| formula | space group | case | observed | method | remark | result |
|---|---|---|---|---|---|---|
| rock-salt YAs | Fm-3m, #225 | no spin | YAs (Fm-3m): formation enthalpy -324 kJ/mol (298 K, thermochemical tables) | r2SCAN+rVV10 | - | formation enthalpy -1.83 eV per atom |
| full-Heusler MgPd2Sb | - | (331) face | - | r2SCAN+rVV10 | perhaps lowered by a distortion | surface formation energy 1.11 J m⁻² |
| YRuB2 | Pnma, #62 | (101) face | - | DFT (r2SCAN) | on (101), with the saddle 0.81 eV below the gas | r²SCAN barrier height Eb for dissociative chemisorption of gaseous H2O 0.00 eV |
| Cs2GeO2 | P-1 | - | - | r2SCAN+rVV10 | - | formation enthalpy -1.60 eV per atom |
| Cu2InBS4 | I-4 | (112) surface | - | DFT (r2SCAN) | may be polar | surface formation energy 0.59 J m⁻² |
| YHf3O | Pm-3m, #221 | - | - | DFT (r2SCAN) | - | density 10.99 g/cm³; ΔE vs. competing phases 385 meV atom⁻¹; E_coh 6.12 eV per atom; electronic density of states at the Fermi level N(EF) 0.94 per eV per atom |
| Y2MgIr2 | Immm, #71 | - | - | DFT (r2SCAN) | - | density 9.33 g/cm³; ΔE vs. competing phases -27 meV atom⁻¹; E_coh 5.64 eV per atom; electronic density of states at the Fermi level N(EF) 0.46 per eV per atom |
| Cu8Hg4TcSi3Te8Se8 | C2 | - | - | r2SCAN+rVV10 | - | density 6.57 g/cm³; ΔE vs. competing phases 86 meV atom⁻¹; E_coh 3.27 eV per atom |
| brookite TiO2 | - | interstitial Li atom | - | r2SCAN, against HSE06's band edges | - | donor depth below Ec 0.13 eV; depth of the deepest CTL from the closest band edge 0.13 eV |
| In7V8WO32 | C2/m, #12 | - | - | HSEsol | the magnetic order is undecided | maximum local magnetic moment 1.00 Bohr magnetons; Js 0.06 T |
| alpha-SrSiO3 | C2/c | interstitial Ni | - | the study of a defect (r2SCAN, against HSE06's band edges) | - | ΔEf of the defect at midgap under optimal growth conditions for its formation 2.26 eV; interstitial E_f at EF = Eg/2 (elemental chemical potential) 2.26 eV |
| L21 Co2FeSi | - | - | ordered moment 2.6 μB (L2_1 full Heusler, for Fe, 300 K, XMCD at L2), saturation magnetisation 1.508 T (L21) | DFT (r2SCAN) | - | maximum local magnetic moment 3.10 Bohr magnetons; Js 1.59 T; magnitude of the spin polarization at the Fermi level 70 % |
| wurtzite-kesterite Ag2ZnSiS4 | - | - | band gap 3.28 eV (monoclinic, direct) | hybrid DFT (HSE06) | - | calculated minimum direct band gap 3.11 eV |
| Zn2SnGeAs4 | I-4 | - | - | DFT (r2SCAN) | - | formation enthalpy -0.24 eV per atom |
| wurtzite-derived Zn3MoN4 | - | - | - | r2SCANh | - | calculated minimum direct band gap 3.49 eV; calculated SOC-corrected band gap 3.21 eV; density 5.99 g/cm³; ΔE vs. competing phases -127 meV atom⁻¹ |
| GdB3O6 | C2/c, #15 | - | - | DFT (r2SCAN) | - | formation enthalpy -2.94 eV per atom |
| BaSrTi2O6 | I4mm, #107 | (110) face, on: anion | - | DFT (r2SCAN) | - | CH3 adsorption energy at an anion site 1.52 eV |
| Mg6Cu2In | Immm, #71 | (011) face | - | DFT (LDA) | - | surface formation energy 0.93 J m⁻² |
| Fe4Ni5Zn | Pmmm | - | - | DFT (r2SCAN) | - | formation enthalpy -0.11 eV per atom |
| AgCd2AlO4 | I-42m, #121 | - | - | DFT (r2SCAN) | - | formation enthalpy -1.63 eV per atom |
| CuB4O7 | Cmcm, #63 | (110) face | - | r2SCAN+U | - | ionization potential (IP) 7.54 eV |
| BaCu9Si4 | I4/mcm | - | - | DFT (r2SCAN) | - | bulk modulus K 130 GPa |
| HgCd2O3 | C2/m, #12 | - | - | DFT (r2SCAN) | - | calculated minimum direct band gap 0.73 eV |
| cristobalite-type BPO4 | I-4, #82 | - | volume 10.38 Å³/atom (diffraction) | DFT (r2SCAN) | - | cell volume per atom 10.5 A^3/atom |
| BiSnO2Br | Cmcm, #63 | - | - | r2SCAN+rVV10 | - | bulk modulus K 55 GPa |
| Y2(SO4)3 | R-3c, #167 | - | - | DFT (r2SCAN) | - | bulk modulus K 49 GPa |
| PaScTc2 | Fm-3m, #225 | - | - | r2SCAN+rVV10 | - | density 10.78 g/cm³; ΔE vs. competing phases -37 meV atom⁻¹; E_coh 6.44 eV per atom; electronic density of states at the Fermi level N(EF) 0.65 per eV per atom |
| Mn3As | Cmcm | - | - | DFT (r2SCAN) | - | magnetic moment 0.00 μB per atom |
| Cs2LiPSe4 | Fddd | - | - | DFT (r2SCAN) | - | cell volume per atom 34.7 A^3/atom |
| Na2SnSe3 | Cc, #9 | neutral Se-site vacancy | - | r2SCAN+rVV10 | - | change in net spin moment caused by a single vacancy 0.00 Bohr magnetons |
| Zr5Al3C | P6_3/mcm, #193 | - | - | DFT (r2SCAN) | - | bulk modulus K 108 GPa |
| Mn10Pb3Sn3 | P-62m, #189 | (21-31) face | - | DFT (r2SCAN) | - | surface formation energy 0.63 J m⁻² |